Computed values

DFT-PBE run on SiPb (space group P63mc), (10-10) surface, 15.3 Å film finished: electron work function = 4.4 eV
DFT-PBEsol run on monoclinic ordered Zr0.5Ti0.5Si (space group P2_1/m, No. 11), (010)-oriented surface, 7.4 Å thin film finished: electron work function = 3.8 eV
DFT-PBEsol run on CuBi (space group P63/mmc), (10-10) surface, 11.3 Å film finished: electron work function = 4.1 eV
DFT-r2SCAN run on tetragonal TaRuN (space group P4/nmm, No. 129), (100)-oriented surface, 7.6 Å thin film finished: electron work function = 4.3 eV
DFT (LDA) run on NaCrSe2 (space group R-3m), (11-20) surface, 3.8 Å film finished: electron work function = 4.3 eV
DFT-PBE run on orthorhombic HfTaNbC3 (space group Imm2, No. 44), (010)-oriented surface, 4.5 Å thin film finished: electron work function = 3.3 eV
DFT-PBE run on AuCu3-type LaPd3, (111)-oriented surface, 4.8 Å thin film finished: electron work function = 3.2 eV
DFT-PBEsol run on trigonal CoNiCu (space group P3m1, No. 156), (11-20)-oriented surface, 4.9 Å thin film finished: electron work function = 4.5 eV
DFT-PBEsol run on orthorhombic FeBiI (space group Pmn2_1, No. 31), (100)-oriented surface, 3.7 Å thin film finished: electron work function = 4.2 eV
DFT-PBEsol run on LaYTe6, neutral Te vacancy (next to 4 Te and 2 Y) in a sheet, 32-atom cell (remark: doubtful) finished: electron work function = 5.0 eV
DFT-PBE run on Nb, (110)-oriented surface, 14.0 Å thin film finished: electron work function = 4.5 eV; vs lab value: work function 4.96 eV (single crystal, (110) face, Kelvin probe force spectroscopy)
DFT-PBEsol run on Mn3FeTe4 (space group P-3m1), (10-10) surface, 7.1 Å film finished: electron work function = 4.5 eV
DFT-PBE run on tetragonal RuNiAl3 (space group I4mm, No. 107), (110)-oriented surface, 4.3 Å thin film finished: electron work function = 4.8 eV
DFT (LDA) run on orthorhombic CrB, (001)-oriented surface, 10.1 Å thin film (remark: doubtful) finished: electron work function = 4.9 eV; vs lab value: CrB (Cmcm): work function 3 eV (thermionic emission)
vdW-DF-C09 run on hexagonal LaY (space group P-6m2, No. 187), (11-20)-oriented surface, 10.7 Å thin film finished: electron work function = 2.2 eV
DFT-PBE run on L12 Fe3Pt, (111)-oriented surface, 4.2 Å thin film finished: electron work function = 4.7 eV
rSCAN run on tetragonal ZrSiTe (space group P4/nmm, No. 129), (100)-oriented surface, 3.7 Å thin film finished: electron work function = 4.7 eV
DFT-HSE06 run on monoclinic PdP2 (space group C2/c, No. 15), (001)-oriented surface, 9.9 Å thin film finished: electron work function = 5.3 eV
r2SCAN+D3(BJ) run on NbW2S6, sheet finished: electron work function = 5.9 eV
RPBE run on rock-salt TiN (space group Fm-3m), (001) surface, 12.6 Å film finished: electron work function = 2.7 eV; vs lab value: TiN (Fm-3m): work function 3.74 eV
DFT (LDA) run on rhombohedral ZrVC2 (space group R-3m, No. 166), (11-20)-oriented surface, 9.3 Å thin film finished: electron work function = 3.7 eV
DFT-PBEsol run on AlN (space group Fm-3m), (110) surface, 4.3 Å film finished: electron work function = 4.4 eV; vs lab value: AlN (P63mc): work function 4.7 eV
LAK run on B20 OsSi, (001)-oriented surface, 7.2 Å thin film finished: electron work function = 4.8 eV
PBEsol+D3(BJ) run on rhombohedral InCu3O2 (space group R-3m, No. 166), (0001)-oriented surface, 9.7 Å thin film finished: electron work function = 4.6 eV